Computed values

## Ho3Ga5O12 (space group Ia-3d), at 300 K
r2SCAN results
lattice heat conductivity: 6.6 W m-1 K-1
lattice thermal conductivity at a crystallite size of 100 nm: 3.2 W m-1 K-1
lattice contribution to the thermal diffusivity: 2.4 mm²/s
observed: thermal conductivity = 6.5 W/(m K) (300 K)

## potassium tin arsenide KSnAs (space group P6₃mc), free holes
r²SCAN + spin-orbit coupling results
remark: The undoped crystal's own electrons and holes change the coefficient by 10 μV/K or more up to 10¹⁸ per cm³ at 900 K, and the second set's often at heavier doping and lower temperature too. Those values hang on the gap, and on giving electrons and holes the same relaxation time. r2SCAN usually makes a gap too narrow. HSE06 gives these bands a gap of 0.87 eV
S (900 K, doping 1e+21 cm⁻³): 66 uV/K

## silver neptunium bromide Ag₂NpBr₆ (space group P3̄1m)
r²SCAN+rVV10 results
occupied Br 4p band centre relative to the VBM: -2.43 eV

## beryllium manganese selenide Be₄MnSe₅ (space group I4̄)
r²SCAN + spin-orbit coupling results
local orbital moment on Mn with [1 −0.97 −0.65] as the spin quantisation axis: 0.012 μ_B
local orbital moment on Mn with [1 0.93 0.38] as the spin quantisation axis: 0.012 μ_B